1. YBi3O6 in R-3: HSE06 calculated Eg^dir 3.55 eV, calculated SOC-corrected band gap 3.03 eV
2. Cr in Im-3m, (110) face: r2SCAN surface energy σ 2.79 J m-2 [experiment: Cr (bcc, Im-3m): mean surface energy 2.2 J/m²]
3. Al14 O33 Sr12 in I-4, Mg at an interstitial site: the study of a defect (r²SCAN, against HSE06's band edges) defect formation energy E_f (EF at midgap, most favorable chemical potentials) -0.23 eV, formation energy of the interstitial with the Fermi level at midgap, referenced to the pure element -0.97 eV
4. Au1 Ca1 La1 Si3 in P6/mmm: r2SCAN magnetic moment 0.00 μB per atom
5. Ag1 Er1 Pb1 in P-62m, (30-31) face: r2SCAN surface energy σ 1.03 J m-2
6. B2 VFe, (110) face: RPBE adsorption energy of atomic hydrogen at the GGA-RPBE level -0.62 eV, RPBE Ead(OH) -1.29 eV, difference in adsorption energy (H minus OH) calculated with the RPBE functional 0.66 eV
7. V2Mo2O11 in R-3m, (10-11) surface: r²SCAN+U IP 8.69 eV
8. Ca7 Li1 O16 V8 in C2/m: HSE06 mean atomic volume 11.2 Å³ per atom
9. S4 Si1 Zn2 in I-42m, (101) face: r2SCAN surface energy σ 0.37 J m-2
10. B1 Co3 in Pnma, (111) face: r2SCAN surface energy σ 2.67 J m-2
11. Cu1 F6 Pb1 in P-1: r²SCAN+rVV10 enthalpy of formation -2.02 eV per atom
12. jadeite (NaAlSi2O6): r²SCAN+rVV10 enthalpy of formation -3.06 eV per atom [experiment: formation enthalpy -3021 kJ/mol (jadeite, 298 K)]
13. Ta3Te4S2 in C2/m: r²SCAN+D4 shear modulus of elasticity 22 GPa, Young modulus 54 GPa
14. Fe1 Nb3 S6 in P6_322: r2SCAN maximum magnetic moment on an individual atom 3.26 μB, spontaneous magnetization 0.00 T, absolute value of the spin polarization at EF 0.00 %, magnetic energy difference ΔE = E_other − EFM (lowest-energy other order) -7 meV per magnetic atom [experiment: ordered moment 3.8 μB (for Fe, 4.2 K)]
15. As2 Gd1 Pa1 in P4/mmm: r2SCAN magnetic moment 0.00 μB per atom
16. Li3 Ni2 O6 Sb1 in C2/m: r²SCAN+U enthalpy of formation -1.84 eV per atom
17. B4 Co19 Si8 in C2: r2SCAN ΔE for the lowest-energy site swap of two unlike atoms 1.22 eV
18. Mg1 Pd2 Tb2 in P4/mbm: r2SCAN mean atomic volume 22.2 Å³ per atom [experiment: volume 22.13 Å³/atom (diffraction)]
19. Ba1 Rh4 Sb12 in Im-3: r²SCAN+rVV10 mean atomic volume 24.3 Å³ per atom
20. Be1 O2 Zn1 in I-42d, (102) face: r2SCAN surface energy σ 1.31 J m-2
21. Cu48 Ga1 Sn15 in Fmm2: r2SCAN calculated band-gap energy 0.00 eV
22. TlGe3SbTe5 in R3m: evGW0 calculated band-gap energy 0.68 eV
23. Ag1 P1 Sr1 in P6_3/mmc: an optimally tuned hybrid with spin-orbit coupling calculated band-gap energy 0.81 eV
24. orthorhombic MgSiN2 in Pna2_1, face: (0 1 0): a search for surface states (r²SCAN) calculated band gap at the surface 3.60 eV